La2SnI2 (lanthanum tin iodide) in #164, freestanding sheet, 2 layers
functional: rVV10
remark: doubtful: the gap is so narrow that the bands may be inverted
directionally averaged hole effective mass (harmonic mean): 0.524 mₑ

ScAlTa2O8 (scandium aluminum tantalum oxide) in #1
functional: GGA-PBEsol
remark: doubtful
directionally averaged hole effective mass (harmonic mean): 3.340 mₑ

Mo2S2SeTe in Pm, sheet, 3 layers
functional: r2SCAN+D3(BJ)
remark: doubtful: the gap is so narrow that the bands may be inverted
directionally averaged hole effective mass (harmonic mean): 2.940 mₑ

Cs2AuMnBr6 in I4/mmm
functional: HLE16
remark: doubtful: the gap is so narrow that the bands may be inverted
directionally averaged hole effective mass (harmonic mean): 0.379 mₑ

In2Sb4S8ClF in #8
functional: rev-vdW-DF2
directionally averaged hole effective mass (harmonic mean): 0.739 mₑ
energy of mixing ΔE_mix (reference states: InSb2S4F and InSb2S4Cl, both in space group C2/m): 3.618 meV per atom

ZrTeS4 in C2/m, sheet, 1 layer
functional: rVV10
directionally averaged hole effective mass (harmonic mean): 0.316 mₑ

CsRbK2Pt2Te4 in C2
functional: r²SCAN
remark: doubtful
directionally averaged hole effective mass (harmonic mean): 0.933 mₑ

CdCl2 (cadmium chloride) in #166, freestanding sheet, 2 layers
functional: rev-vdW-DF2
remark: doubtful
directionally averaged hole effective mass (harmonic mean): 1.133 mₑ

Fe2AsPSe2 in #4
functional: r²SCAN
directionally averaged hole effective mass (harmonic mean): 1.463 mₑ
energy of mixing ΔE_mix (reference states: FePSe and FeAsSe, both in space group P21/c): 11.66 meV per atom

ordered Mg0.5Hg0.5S in #33
functional: r²SCAN
directionally averaged hole effective mass (harmonic mean): 0.615 mₑ

RbInBr2 (rubidium indium bromide) in #15
functional: r²SCAN
directionally averaged hole effective mass (harmonic mean): 0.618 mₑ

Al2SiSe in #122
functional: r2SCAN-L
directionally averaged hole effective mass (harmonic mean): 0.604 mₑ

CuInSe2 (copper indium selenide) in #121
functional: LDA+U
directionally averaged hole effective mass (harmonic mean): 1.257 mₑ
isotropic shear modulus μ (Hill approximation): 10.88 GPa
Young's modulus (Voigt–Reuss–Hill average): 28.76 GPa
elastic tensor component C11: 42.87 GPa
elastic tensor component C12: 33.17 GPa
elastic tensor component C13: 16.12 GPa
measured: CuInSe2 (I-42d): shear modulus 21.81 GPa (polycrystal, 295 K, from pulse-echo speeds of sound), Young's modulus 58.94 GPa (polycrystal, 295 K, from pulse-echo speeds of sound); CuInSe2 (chalcopyrite, I-42d): hole mass 0.71 m_e (300 K)

CaBiS2Cl in #12
functional: GGA-PBEsol
directionally averaged hole effective mass (harmonic mean): 1.921 mₑ
isotropic shear modulus μ (Hill approximation): 17.91 GPa
Young's modulus (Voigt–Reuss–Hill average): 45.58 GPa
ν_H: 0.272
polycrystalline longitudinal sound velocity: 3.565 km s⁻¹

HfSeHBr in #160, freestanding sheet, 2 layers
functional: rVV10
directionally averaged hole effective mass (harmonic mean): 0.579 mₑ

CaB2C2 in #140
functional: DFT-LDA
directionally averaged hole effective mass (harmonic mean): 0.484 mₑ

Sn3S4Se2 in R3
functional: DFT-LDA
remark: doubtful
directionally averaged hole effective mass (harmonic mean): 0.593 mₑ

Rb3Tl2AgO2S in #115
functional: MS0
remark: doubtful
directionally averaged hole effective mass (harmonic mean): 0.696 mₑ

Li3CuCl4 (lithium copper chloride) in #160
functional: HLE16
directionally averaged hole effective mass (harmonic mean): 2.593 mₑ

Hf2ZrS4Se2 in #5, freestanding sheet, 1 layer
functional: r²SCAN
directionally averaged hole effective mass (harmonic mean): 0.253 mₑ

ordered BeSe0.5Te0.5 in #122
functional: GLLB-SC
directionally averaged hole effective mass (harmonic mean): 0.453 mₑ

BiSF in Pnma, sheet, 2 layers
functional: HISS+SOC
remark: doubtful
directionally averaged hole effective mass (harmonic mean): 2.057 mₑ

Mg2V2O7 in C2/m
functional: GGA-PBEsol
directionally averaged hole effective mass (harmonic mean): 2.037 mₑ
isotropic shear modulus μ (Hill approximation): 43.27 GPa
Young's modulus (Voigt–Reuss–Hill average): 114.9 GPa
ν_H: 0.327
polycrystalline longitudinal sound velocity: 7.159 km s⁻¹

CaMgAgGaSe4 in I-4
functional: HSE
directionally averaged hole effective mass (harmonic mean): 1.927 mₑ
isotropic shear modulus μ (Hill approximation): 11.59 GPa
Young's modulus (Voigt–Reuss–Hill average): 32.03 GPa
energy of mixing ΔE_mix (reference states: Mg2AgGaSe4 and Ca2AgGaSe4, both in space group I-42m): -1.745 meV per atom
ν_H: 0.382
polycrystalline longitudinal sound velocity: 3.824 km s⁻¹

KCuH2 (potassium copper hydride) in #122
functional: r²SCAN
directionally averaged hole effective mass (harmonic mean): 0.676 mₑ
isotropic shear modulus μ (Hill approximation): 17.77 GPa
Young's modulus (Voigt–Reuss–Hill average): 45.94 GPa
elastic tensor component C11: 78.19 GPa
elastic tensor component C12: 8.72 GPa
elastic tensor component C13: 27.96 GPa

Ge2ZnO2BrCl in #2
functional: r2SCAN+rVV10
remark: doubtful: two programs disagree under rev-vdW-DF2
directionally averaged hole effective mass (harmonic mean): 1.238 mₑ

Rb2TeO2F4 in #12
functional: GGA-PBEsol
remark: doubtful
directionally averaged hole effective mass (harmonic mean): 4.362 mₑ

Mg2GaBiN4 in Pmc21
functional: HSE
remark: doubtful
directionally averaged hole effective mass (harmonic mean): 0.847 mₑ

Bi2Sb2Te3Se3, freestanding sheet
functional: PBEsol+D3
directionally averaged hole effective mass (harmonic mean): 0.488 mₑ

GeS2 in P21/c
functional: DFT-LDA
directionally averaged hole effective mass (harmonic mean): 0.638 mₑ
isotropic shear modulus μ (Hill approximation): 10.28 GPa
Young's modulus (Voigt–Reuss–Hill average): 26.50 GPa
ν_H: 0.289
measured: GeS2 (amorphous): shear modulus 8.9 GPa, Young's modulus 20 GPa

In2Al2GaAs4Sb in #44
functional: r²SCAN
directionally averaged hole effective mass (harmonic mean): 0.151 mₑ
energy of mixing ΔE_mix (reference states: In2Ga3As4Sb and In2Al3As4Sb, both in space group Imm2): -5.051 meV per atom

NaSr2Pb2B3N6 in #69
functional: HSE
directionally averaged hole effective mass (harmonic mean): 0.511 mₑ
isotropic shear modulus μ (Hill approximation): 41.57 GPa
Young's modulus (Voigt–Reuss–Hill average): 106.1 GPa
maximum zone-centre phonon frequency ω_max of the modelled cell: 1693 cm⁻¹
ν_H: 0.276
polycrystalline longitudinal sound velocity: 4.892 km s⁻¹